rSCAN run on (10-10)-oriented dhcp Cu surface, thickness t = 8.9 Å (remark: doubtful: it includes the strain energy of another functional's geometry) finished: γ_surf = 1.59 J m-2; vs measured: Cu (Fm-3m): mean surface energy 1.65 J/m² (solid-vapor)
LDA run on (010)-oriented NbMnP surface in Pnma, thickness t = 3.6 Å finished: vacuum work function = 4.29 eV
MACE-MPA-0+D3(BJ) (machine-learned potential) run on rhombohedral SbI3 in R-3 finished: E_form = -0.71 eV atom⁻¹; vs measured: formation enthalpy -100.4 kJ/mol (298 K)
GGA-PBEsol run on Al3GaSe2S2, two-dimensional crystal (remark: doubtful: it includes the strain energy of another functional's geometry) finished: ΔE_mix vs. isostructural 2D Al2SeS and 2D Ga2SeS = 5.733 meV atom⁻¹
PET-OMAD-S (machine-learned potential) run on AuGaAl in R-3m, point defect Vac_Ga^0, supercell size: 24 atoms, reference: pure elements finished: ΔE_f = 1.13 eV
rev-vdW-DF2 run on CoNiBr4 in P2/m, two-dimensional crystal, layer number N = 1 finished: average nearest-neighbour interatomic distance = 2.536 angstrom, thickness between the outermost atoms = 2.897 angstrom, a = 3.605 angstrom, b-axis length = 6.356 angstrom
optB88-vdW run on (110)-oriented MgZrRuIn surface in P4mm, thickness t = 4.6 Å finished: density of electronic states g(E) within roughly 0.2 eV on either side of the Fermi level = 0.687 states/eV per atom
PBE0@PBE run on (11-20)-oriented MgZnSSe surface in P3m1, thickness t = 7.9 Å finished: calculated smallest direct gap = 4.416 eV
HSE06@PBE run on (11-20)-oriented 4H-ZnS surface, thickness t = 7.6 Å finished: calculated smallest direct gap = 3.860 eV; vs measured: bulk ZnS (4H, P63mc): band gap 3.85 eV
SevenNet-l3i5 (machine-learned potential) run on Mg2PtO4 in Imma, point defect Sb_Mg (4-fold site), on 1 of 8 sublattice sites finished: substitutional energy = 4.06 eV
r2SCAN+rVV10 run on Li4Se3S in P3m1 finished: volume = 18.4 Å3/atom
GGA-PBE run on Sn2GeCSi4O16 in C2 finished: mean interatomic distance between germanium and its 4 nearest neighbouring atoms = 1.750 angstrom, mean interatomic distance between carbon and its 4 nearest neighbouring atoms = 1.398 angstrom
GGA-PBEsol run on (010)-oriented W6C5 surface in C2/m, thickness t = 13.7 Å finished: γ_surf = 3.09 J m-2
PET-OMat-S (machine-learned potential) run on Hf5CP4 in I4/m finished: volume = 16.9 Å3/atom
LDA+SOC run on orthorhombic GeS in Pnma, sheet, 1 layer finished: calculated smallest direct gap = 1.645 eV; vs measured: bulk GeS (Pnma): smallest direct gap 1.7 eV (single crystal, 20 K, photoreflectance)
r²SCAN run on ScPO4 in I-4, (100) surface, 8.6 Å film finished: γ_surf = 0.95 J m-2